Simulation summary

compound & space group & method & result & experimental value \\
\hline
Mn$_{2}$MgAs$_{2}$ & P-3m1 & DFT (r2SCAN) & conduction-band density of states effective mass 3.13 mₑ; minimum directional electron effective mass 1.18 mₑ; largest principal value of the conduction-band effective mass tensor 1.23 mₑ; splitting between the lowest and next conduction bands at the conduction band minimum 0.66 eV; m*$_{DOS}$,h 1.41 mₑ; smallest principal effective mass of holes 0.31 mₑ & - \\
CaRh2 & Fd-3m & DFT (r2SCAN) & logarithmic average phonon frequency ω$_{log}$ in r2SCAN 11.0 meV; r2SCAN London penetration depth λ$_{L}$ in the clean limit 68 nm; coherence length ξ of the defect-free superconductor calculated with the r2SCAN functional 8 nm; superconducting gap variation over the Fermi surface (r2SCAN) 19 %; λ$_{ep}$⟨(ħω)²⟩ with the r²SCAN functional 259 meV² & - \\
GaSbCl$_{6}$ & P2$_{1}$/c & r²SCAN+rVV10 & cell volume per atom 28.4 Å³/atom & volume 29.48 Å³/atom (diffraction) \\
TcMg$_{2}$LiN$_{4}$ & Pc & an independent-particle absorption spectrum (r²SCAN, shifted to HSE06's gap) & Δn at 589 nm 0.058; 589 nm refractive index 2.59; calculated absorption onset relative to the band gap 0.11 eV & - \\